Calculated properties

cubic Rb2Se (-1.2% biaxial strain parallel to (001)) was studied in DFT-r2SCAN, where its elastic strain energy equals 1.140 meV per atom and its mean in-plane stress σ_∥ (positive = tensile) equals -0.339 GPa.
AlTi3B (Pm-3m) was studied in DFT-PBE, where its average volume per atom equals 15.6 Å³ per atom.
Within DFT-PBEsol, Hf2Ge (I4/mcm) (+1.2% biaxial strain parallel to (001)) is found to have an elastic strain energy of 5.124 meV per atom and a mean in-plane stress σ_∥ (positive = tensile) of 3.526 GPa.
Mo3NbN4 (P4/mmm) was studied in DFT-PBEsol, where its average DOS within approximately ±0.2 eV of the Fermi level equals 0.654 states/eV per atom.
When unstrained IrLaSi3 (BaNiSn3-type tetragonal, I4mm) is measured, the electron–phonon coupling constant is 0.41 (ceramic, by McMillan's formula, McMillan inversion of heat capacity data). Within DFT-PBEsol, IrLaSi3 (I4mm) (-2% biaxial strain parallel to (001)) is found to have a phonon contribution to the basal-plane electrical resistivity at 300 K of 22.42 μΩ cm, a phonon-limited electrical resistivity ρ_c at 300 K of 24.86 μΩ cm, an electron-phonon coupling parameter of 0.349 and an average distance an electron travels between collisions at 300 K of 9.233 nm.
Measurements on NbO (Pm-3m) find a volume of 12.44 Å³/atom (diffraction). NbO (Pm-3m) was studied in rev-vdW-DF2, where its average volume per atom equals 12.5 Å³ per atom.
In experiments on PtTe (P63/mmc), the volume is 19.93 Å³/atom (diffraction). Within DFT-PBEsol, PtTe (P-6m2) is found to have an average volume per atom of 22.0 Å³ per atom.
Experimentally, HfPtSi (Pnma) has a volume of 15.91 Å³/atom (diffraction). Within PET-OMAD-S (machine-learned potential), HfPtSi (F-43m) is found to have an average volume per atom of 18.4 Å³ per atom.